DFT results

optB86b-vdW predicts that orthorhombic AgTlTe in Pnma (remark: doubtful: it includes the strain energy of another functional's geometry) has a heat of formation of -0.18 eV per atom. As measured, it has a formation enthalpy of -64 kJ/mol (at 298 K, by electromotive force measurements).
PBEsol gives CaLa2Al2 in Cmmm a heat of formation of -0.23 eV per atom.
PBEsol gives monoclinic Ge3Se2Te in P21/m (remark: doubtful: the cell's symmetry or starting geometry may have kept it from a lower structure) a heat of formation of -0.18 eV per atom.
r²SCAN+rVV10 gives In2Pd3Zn in P4/mmm a heat of formation of -0.58 eV per atom.
MACE-MPA-0 (machine-learned potential) gives tetragonal TiMo2Pt2Al3 in P4mm a heat of formation of -0.55 eV per atom.
r²SCAN+SOC predicts that Ta2W4Ti in R-3m has a heat of formation of -0.03 eV per atom.
HSE06 predicts that rhombohedral Cd2Al2O5 in R3m has a heat of formation of -1.98 eV per atom.
MS0 gives BeCdGe2P4 in I-4 a heat of formation of -0.20 eV per atom.
PBEsol gives rhombohedral NbTa2C2 in R-3m a heat of formation of -0.68 eV per atom.
r2SCAN predicts that rhombohedral MgCdZn3O5 in R3m has a heat of formation of -1.75 eV per atom.
HSE06 gives rhombohedral InB3P3Sb in R3m a heat of formation of 0.11 eV per atom.
r²SCAN+D3(BJ) gives rhombohedral ordered Ba0.8Ca0.2Te in R-3m a heat of formation of -2.07 eV per atom.
PBEsol predicts that trigonal KMgBiCl6 in P312 has a heat of formation of -1.58 eV per atom.
SOGGA gives tetragonal SrPtPdGa2 in I-4m2 a heat of formation of -0.73 eV per atom.
HSE06 predicts that BaNi in P63/mmc has a heat of formation of 0.07 eV per atom.
PET-OMAD-S+D3(BJ) (machine-learned potential) gives Ga2TeSe2 in Cm a heat of formation of -0.35 eV per atom.